Simulation summary

We ran DFT (r2SCAN) on GaTa₄GeC₂ (#187) and found that its mean atomic volume is 14 Å³/atom.

We ran DFT (r2SCAN) on Sn₂Pb₅Se₇ (#71) (Immm order with 29% unlike pairs) and found that its mean atomic volume is 29 Å³/atom.

When Ag₈Ta (#139) (-0.8% biaxial strain in the (001) plane) is calculated with PET-OMat-S (machine-learned potential), the mean atomic volume is 18 Å³/atom.

We ran PET-OMat-S (machine-learned potential) on Ga₃As₂Sb (#164) and found that its mean atomic volume is 21 Å³/atom.

When C₇H₉N (#43) (at 1 GPa) is calculated with rVV10, the mean atomic volume is 8 Å³/atom. When C7H9N (Fdd2) at ambient pressure is measured, the volume is 9.48 Å³/atom (120 K, diffraction).

When AlGa2N2P (Imm2) is calculated with DFT (PBEsol), the mean atomic volume is 14 Å³/atom.

We ran DFT (PBEsol) on LaNaK₂F₆ (#87) (-0.75% biaxial strain in the (001) plane) and found that its mean atomic volume is 17 Å³/atom.

We ran DFT-LDA on C12H12S4 (P21/c) (at 1 GPa) and found that its mean atomic volume is 9 Å³/atom. As measured, C12H12S4 (P21/c) at ambient pressure has a volume of 10.66 Å³/atom (296 K, diffraction).

When WV₈ (#139) is calculated with hybrid DFT (HSE06), the mean atomic volume is 13 Å³/atom.

When ZnRh₄Zr₂Ti (#166) is calculated with DFT (PBEsol), the mean atomic volume is 16 Å³/atom.

When CdZr₂N (#63) is calculated with MACE-MPA-0 (machine-learned potential), the mean atomic volume is 17 Å³/atom.

When Cd₂Zr₅C₃ (#166) is calculated with hybrid DFT (HSE06), the mean atomic volume is 17 Å³/atom.

When WV₂SiGe₅ (#1) (-3.6% uniaxial strain along [010]) is calculated with r2SCAN+rVV10, the mean atomic volume is 14 Å³/atom.

When InMgF₅ (#71) is calculated with hybrid DFT (HSE06), the mean atomic volume is 14 Å³/atom.

We ran DFT (r2SCAN) on calcite-type GaBO₃ and found that its mean atomic volume is 9 Å³/atom. Experimentally, it has a volume of 8.53 Å³/atom (100 K, diffraction).

We ran DFT (PBEsol) on In₂Ni₃Co₃ (#160) and found that its mean atomic volume is 13 Å³/atom.

When VGe₂ (#139) is calculated with r2SCAN+D3(BJ), the mean atomic volume is 14 Å³/atom.

When Li₂GeS₃ (#44) is calculated with MS-PBEl, the mean atomic volume is 21 Å³/atom.

We ran DFT (r2SCAN) on Mo₂VSi₃C₆ (#156) (+2% uniaxial strain along [1-100]) and found that its mean atomic volume is 11 Å³/atom.

When CoMo2Si2 (C2/m) is calculated with DFT (r2SCAN), the mean atomic volume is 13 Å³/atom.

When Al₄In₂As₅Sb (#156) is calculated with MACE-MPA-0+D3(BJ) (machine-learned potential), the mean atomic volume is 26 Å³/atom.

When In₃Ni₅ (#65) (-0.8% biaxial strain in the (010) plane) is calculated with hybrid DFT (HSE06), the mean atomic volume is 14 Å³/atom.

When ScYSe₂O₆F₂ (#6) (+0.8% biaxial strain in the (010) plane) is calculated with DFT (r2SCAN), the mean atomic volume is 16 Å³/atom.

When Al₂Ga₂Se₃S (#156) (at 3 GPa) is calculated with PBEsol+D3, the mean atomic volume is 22 Å³/atom.